Computed values

| compound | symmetry | functional | remark | volume [Å³/atom] | observed |
|---|---|---|---|---|---|
| ZrTi3O8 | P1 | MACE-MPA-0+D3(BJ) (machine-learned potential) | doubtful: the cells may differ in a second way, such as a distortion that only some of them made, so their differences needn't come from the stated change | 12.4 | - |
| Na2BaMgP2O8 | P-3 | DFT (PBE) | - | 12.5 | volume = 12.17 Å³/atom (diffraction) |